crystal  space group  case  method  remark  highest zone-center phonon frequency [cm-1]  experimental value
HgS  P63mc  -  Stillinger-Weber (force field)  without LO-TO splitting  349  HgS (P3121): highest zone-centre phonon = 342 cm⁻¹ (Raman and infrared spectroscopy)
MgHg2Pb2S5  Imm2, #44  -  DFT-r2SCAN  without LO-TO splitting  339  -
Nb2CrMn  Fm-3m, #225  -  PET-OMat-S (machine-learned potential)  without LO-TO splitting  255  -
MgSc2N  R-3m, #166  -  HSE12s  without LO-TO splitting  458  -
platinum digermanide  Pnnm, #58  under uniaxial strain of +3.6% in the [001] direction  DFT-r2SCAN  without LO-TO splitting  242  -
half-Heusler ZrRhBi  -  -  PBEsol+SOC  without LO-TO splitting  195  -
AuGaSeTe  Cc, #9  -  DFT-PBEsol  without LO-TO splitting  225  -
Pd5Ag3  Cmmm  -  DFT-HSE06  without LO-TO splitting  199  -
TiS2  R3m  -  r2SCAN+D3(BJ)  without LO-TO splitting  386  -
magnesium telluride  R-3m, #166  -  r2SCAN+D3(BJ)  without LO-TO splitting  260  -
Cs2O8IBr  I-4m2, #119  (001) plane strained biaxially by +0.5%  DFT-PBEsol  without LO-TO splitting  868  -
In3Al2P2As3  R3m, #160  -  GFN1-xTB (tight binding)  without LO-TO splitting  397  -
Zr3VIn2C2  P3m1  -  PET-MAD-S 1.6 (machine-learned potential)  without LO-TO splitting  572  -
Ge7Si  Cm, #8  shear strain of +6.75% between the [100] and [010] directions  DFT-PBEsol  without LO-TO splitting  382  -
BaMg4Ge2Si  P4/mmm, #123  -  DFT-PBEsol  without LO-TO splitting  287  -
PbSe2  Pa-3  +1.2% biaxial strain in the (111) plane  DFT (LDA)  without LO-TO splitting  260  -
nickel monoboride  I41/amd, #141  -  DFT-r2SCAN  without LO-TO splitting  783  -
2H-tungsten ditelluride  -  (0001) plane strained biaxially by +2.4%  DFT (LDA)  without LO-TO splitting  243  -
NaNCO  R-3, #148  under an applied pressure of 4 GPa  DFT-PBEsol  without LO-TO splitting  2186  -
CdGaAsS  R3m, #160  -  MACE-MPA-0 (machine-learned potential)  without LO-TO splitting  275  -
MgZn2In2O6  R3m  +2% biaxial strain in the (11-20) plane  DFT-PBEsol  without LO-TO splitting  705  -
platinum(II) sulfide  P42/m, #84  ε_biax = +1.5% in the (001) plane, all other strains zero  DFT-HSE06  without LO-TO splitting  435  -
In2PdNi  P4/mmm, #123  shear strain of +4.5% between the [001] and [100] directions  DFT-PBEsol  without LO-TO splitting  204  -
CaMo2O5  P21/m, #11  ε_biax = +3% in the (100) plane, all other strains zero  DFT-r2SCAN  without LO-TO splitting  832  -
Ga3Al2BAs6  P3m1  +0.8% biaxial strain in the (0001) plane  DFT-PBEsol  without LO-TO splitting  618  -
KAuO  I4/mmm, #139  -  MACE-MPA-0 (machine-learned potential)  without LO-TO splitting  515  -
Al2PAs  Pmc21  -  DFT-PBEsol  without LO-TO splitting  422  -
Cs3RbTe2  P-4m2, #115  -  DFT-HSE06  without LO-TO splitting  77  -
Cd3Zn2Se2Te3  Imm2, #44  (010) plane strained biaxially by +2%  PET-OMat-S (machine-learned potential)  without LO-TO splitting  184  -
CdHe2TiF6  Fm-3m  -  DFT-r2SCAN  without LO-TO splitting  664  -
RhCu2Al  P4/mmm, #123  -  MACE-MPA-0 (machine-learned potential)  without LO-TO splitting  285  -
Ti2TaSi2  P4/mbm  -  DFT-PBEsol  without LO-TO splitting  478  -